Simulation summary

At the PBE level, In5Ba6N (No. 167) shows a volume of 36.8 Å³/atom. In the lab, In5Ba6N (R-3c) shows a volume of 35.98 Å³/atom (293 K, diffraction). According to HSE06@PBE, GaAlO3 (R3) has a calculated smallest direct gap of 5.846 eV. Measurements on GaAlO3 (alloy, R-3c) find a band gap of 6.45 eV (film, XPS energy-loss onset). At the PET-OMat-S (machine-learned potential) level, TaNbN2 (P4/mmm) shows a bulk modulus of 281 GPa. According to PBE, TiMo (R-3m) (remark: doubtful: it includes the strain energy of another functional's geometry) has a formation energy of 0.19 eV/atom. At the HSEsol level, TaScSr2O6 (No. 25) shows a calculated smallest direct gap of 2.974 eV. At the r2SCAN level, Ni2GeSi2 (No. 139) shows a density of states within about 0.2 eV of the Fermi level of 0.441 states/eV per atom. At the PBEsol level, FeNbB (No. 189) shows a calculated band gap of 0.00 eV. According to MACE-MPA-0 (machine-learned potential), B1 indium nitride (uniaxial strain ∥ [001]: +0.75%) (remark: without LO-TO splitting) has a highest zone-center phonon frequency of 222 cm-1. Experimentally, InN (F-43m) has a highest zone-centre phonon of 457 cm⁻¹ (film, Raman scattering). According to PBEsol, Fe4Cr (No. 12) (uniaxial strain ∥ [001]: +2.4%) (remark: doubtful) has a longest distance from Cr to its first shell of neighbours of 2.477 Å and a mean transverse strain of -0.566 %. According to LDA, Ge3ZrHf2O9 (No. 123) has a lowest optical phonon at the zone centre (negative if imaginary) of -244.8 cm⁻¹. At the RPBE level, Ruddlesden–Popper Ti2Sr3O7 (No. 139) shows a mean electron effective mass of 0.60 m_e. According to optB86b-vdW, Ta2CuAgO6 (No. 155) (uniaxial strain ∥ [0001]: -0.5%) (remark: doubtful: it includes the strain energy of another functional's geometry) has an energy relative to the unstrained cell of 0.166 meV/atom.